Calculated properties

* Zn4RuY (F-43m): GGA-PBEsol density of states within about 0.2 eV of the Fermi level 0.617 states/eV per atom
* Co3Ru7Nb2 (Pm): GGA-PBEsol volume 13.2 Å³ per atom
* Ag2W2NbTi3 (Pmm2), at 3 gigapascals: r²SCAN density of states within about 0.2 eV of the Fermi level 0.923 states/eV per atom
* Al5AgMoNb (Pmm2): GGA-PBEsol volume 15.5 Å³ per atom
* CdSnPb2Te4 (R-3m): OFR2 (remark: doubtful: it includes the strain energy of another functional's geometry) formation energy -0.38 eV per atom
* Fe6PbSi (R-3m): GGA-PBEsol density 9.750 g/cm³, mean distance to the nearest neighbour 2.355 Å, lattice constant a 4.055 Å, lattice constant c 20.46 Å, mean distance from the Pb site to its 14 nearest neighbours 2.760 Å
* Ga2AlN2P (Imm2): HSE06 theoretical smallest direct gap 1.238 eV
* AuPt2Sc (P4/mmm): LAK formation energy -0.92 eV per atom
* Sn3TiSe8, sheet, uniaxial strain of +1.5% in the sheet plane, transverse to the shortest primitive vector, no Poisson relaxation: r²SCAN electron affinity 5.94 eV
* C4H6N4O3S2 (P-1), -1% biaxial strain in the (100) plane: r²SCAN+D3(BJ) (remark: doubtful) hole mass (harmonic mean over directions) 5.950 m_e
* Cu3BaO4 (Cmmm), uniaxially strained by +2.25% along [001]: r²SCAN uniaxial stress, positive in tension 1.450 GPa
* TaLaN2O (P4mm): LDA theoretical band gap 0.59 eV; vs lab value: TaLaN2O (perovskite): optical gap 2.0 eV (powder, from absorption onset wavelength, diffuse reflectance)
* Fe4O5 (Cmcm): GGA-PBEsol (remark: not the ground state) magnetic moment 1.56 μB per atom
* Al2YLa (Fm-3m): MS0 density of states within about 0.2 eV of the Fermi level 0.308 states/eV per atom, energy relative to the P4/mmm structure 5.65 meV/atom
* CO2-III (Cmce): HSE06+D3 (remark: doubtful: two programs disagree under rVV10) volume 15.2 Å³ per atom; vs lab value: CO2 (Pa-3): volume 14.82 Å³/atom (150 K, diffraction)
* Fe3SiO (Cmcm): r²SCAN density of states within about 0.2 eV of the Fermi level 0.592 states/eV per atom, spin polarisation near the Fermi level -41.33 %, largest spin moment on one atom 2.871 μB